KSrHgP (#216) by HSE06 → theoretical electronic band gap 1.33 eV
NbOsP (#216) by PBEsol → longitudinal sound speed in the polycrystalline material 5.627 km s⁻¹, v_t (polycrystal) 2.684 km s⁻¹, elastic-constant Debye temperature T_D 352.1 K
Sr₄CoCuAg₂N₂ (#139) by HISS (remark: without LO-TO splitting) → highest Γ-point phonon frequency 668 cm^-1
Ir₃Sn₂Pb (#155) by PET-OMat-S (machine-learned potential) → formation energy from the elements -0.06 eV atom⁻¹
GeClBr (#12), pressurized to 1 GPa by rVV10 → theoretical direct gap E_g,dir 2.175 eV
Hf₃Bi (#223) by PET-OMAD-S (machine-learned potential) → cell volume per atom 21.7 Å^3/atom
nickel monoaluminide (#59) by r2SCAN → room-temperature resistivity 7.6 μΩ cm [experiment: NiAl (β, Pm-3m): resistivity 8.4 μΩ cm (298 K)]
chalcopyrite zinc tin antimonide, +2.4% (001) biaxial strain by optPBE-vdW (remark: without LO-TO splitting) → highest Γ-point phonon frequency 176 cm^-1
W2TiSe4Te2 (P3m1) by r2SCAN → theoretical electronic band gap 0.00 eV
Mg2CdZn2Se5 (I-4m2) by PET-OMAD-S (machine-learned potential) (remark: without LO-TO splitting) → highest Γ-point phonon frequency 324 cm^-1
Sc₃GaO (#47) by PBEsol → formation energy from the elements -1.52 eV atom⁻¹
B4P2AsSb (P3m1) by PBEsol → lowest ω_opt(Γ) (< 0 if imaginary) 90.68 cm^-1
AsSeCl (#156), -1.5% (0001) biaxial strain by LDA → lowest ω_opt(Γ) (< 0 if imaginary) 125.1 cm^-1
ScZrRhCu (#216), pressurized to 12 GPa by PBEsol → lowest ω_opt(Γ) (< 0 if imaginary) 116.1 cm^-1
aluminium nitride (#225), -2.4% (001) biaxial strain by PBEsol (remark: without LO-TO splitting) → highest Γ-point phonon frequency 561 cm^-1 [experiment: AlN (F-43m): highest zone-centre phonon 646 cm⁻¹ (film, infrared spectroscopic ellipsometry)]
lithium aluminum diselenide (#140) by PBEsol → lowest ω_opt(Γ) (< 0 if imaginary) -108.0 cm^-1, average high-frequency dielectric constant 6.855, n_∞ (orientational average) 2.618, optical anisotropy Δn (n_e − n_o) 0.196
Ti₂ReB₂ (#127) by PBEsol → theoretical electronic band gap 0.00 eV
Ti₂N₂O (#12) by r2SCAN → theoretical direct gap E_g,dir 1.051 eV
OsRuFe₂P₈ (#12) by mBJ → conduction-band effective mass 1.20 m_0
Au₂Si (#36) by PET-MAD-S 1.6 (machine-learned potential) → ΔE relative to Fm-3m -11.30 meV per atom
ScNi₃Al₄ (#229) by PBEsol (remark: doubtful: the cell and its end members may not have kept one structure) → mixing enthalpy with respect to Pm-3m ScAl and Pm-3m NiAl 310.6 meV per atom
Mg3CdO4 (C2/m) by PET-MAD-S 1.6 (machine-learned potential) → lowest ω_opt(Γ) (< 0 if imaginary) 151.2 cm^-1, isotropic average of the lattice thermal conductivity tensor at 300 K 7.314 W/m·K, average κ_L at 300 K (isotopically pure) 7.480 W/m·K
MgMn₃SeSTe₂ (#6) by PBEsol (remark: not the ground state; without LO-TO splitting) → highest Γ-point phonon frequency 306 cm^-1
TiTe2S (P21/m) by r2SCAN+D3(BJ) → cell volume per atom 23.8 Å^3/atom